formula  symmetry  case  expt.  method  result
GaPO4  I-4  -  -  DFT (r2SCAN)  elastic constant C33 58.24 GPa; elastic constant C44 20.38 GPa; ν (Hill average) 0.196; longitudinal acoustic velocity (polycrystalline average) 4.147 km s⁻¹; polycrystalline shear wave velocity 2.550 km s⁻¹; ΘD (elastic) 340.6 K
γ-Si3N4  -  -  Si3N4 (P63/m): volume 10.39 Å³/atom (150 K, diffraction)  DFT (r2SCAN)  volume per atom 8 A^3/atom
In4P3As  R-3m  -2.4% biaxial strain in the (10-10) plane, other dimensions held  -  GFN1-xTB (tight binding)  strain energy 17.24 meV atom⁻¹; ⟨σ∥⟩ (tension positive) -6.247 GPa
corundum-type In2O3  -  -  formation enthalpy -925.92 kJ/mol (α, 298 K)  DFT-LDA  ΔHf -1.8 eV/atom